formula, symmetry, system, method, volume [Å³ per atom], lab value
monoclinic C₅FeO₅, #15, at 1.5 GPa, rVV10, 13.8, C5FeO5 (C2/c) at ambient pressure: volume 16.01 Å³/atom (diffraction)
tetragonal PdNbNO, #129, -, r²SCAN, 10.8, -
SmInTe2, R-3m, -, PET-OMat-S (machine-learned potential), 35.4, -
monoclinic InGeBi, #8, -, PET-OMat-S (machine-learned potential), 27.7, -
monoclinic ReVSe₄, #8, at 4 GPa, r2SCAN+D3(BJ), 18.7, -
monoclinic VZrTiTe₆, #8, -, r2SCAN+rVV10, 28.1, -
orthorhombic Sn₈AuNi, #21, biaxially strained by -2% in the (001) plane, PBEsol, 22.8, -
tetragonal Ta₂Si (ditantalum silicide), #140, -, r²SCAN, 16.0, -